Calculated properties

Compound  Space group  Theory  Compression modulus [GPa]  experimental value
ordered ZrGe0.5Si0.5Se  P-4m2  DFT (r2SCAN)  106  -
Al4 N12 Re1 W5  Amm2  DFT (r2SCAN)  298  -
N3 Sc1 Ti5  Pmn21  DFT (r2SCAN)  199  -
Al1 Mg1 Sb1 Se1  Pca21  r2SCAN+rVV10  52  -
O7 Te2 Y2  P2/c  DFT (r2SCAN)  67  -
B2O3  C2/c  DFT (r2SCAN)  51  B2O3 (amorphous): bulk modulus 12.1 GPa (293 K)
Ga1 Pt1  P63/mmc  DFT (r2SCAN)  166  -
Mn5 Si1  C2/m  DFT (r2SCAN)  114  -
Ti4N5H  I4  DFT (r2SCAN)  245  -
Ca1 Lu2 S6 Zr1  C2/m  r2SCAN+rVV10  48  -
Ba6 Cu3 Ge4 Li7 Mg1 S24 Si2  P1  DFT (r2SCAN)  43  -
C1 Mo1 V1  P21/c  DFT (r2SCAN)  284  -
Mn1 O5 Re1  P-1  DFT (r2SCAN)  100  -
α-SnSe  Pnma  r2SCAN+rVV10  30  bulk modulus 31.1 GPa (alpha-SnSe, GeS type, orthorhombic Pnma, synchrotron powder XRD in DAC)
Ni1 Pd2 Sr5 Zn2  Cmc21  DFT (r2SCAN)  31  -
Fe1 Ga2 Ni15 Sb2  R-3m  DFT (r2SCAN)  198  -
ScMo3  Fm-3m  DFT (r2SCAN)  192  -
CaFe4(AsO4)2(SO4)4  P-1  r2SCAN+rVV10  59  -
C1 Cu5 Ge5 O18 Pd1  P1  r2SCAN+U  69  -
Ca1 S5 Si2  Cmce  DFT (r2SCAN)  31  -
Ta3Pt  Pm-3n  DFT (r2SCAN)  240  -
Ca6Sc4Mg19  F-43m  DFT (r2SCAN)  32  -
Cr1 Li1 O4 Si1  P4122  r2SCAN+U  185  -
Rb2Nb5O8  P4/mmm  DFT (r2SCAN)  113  -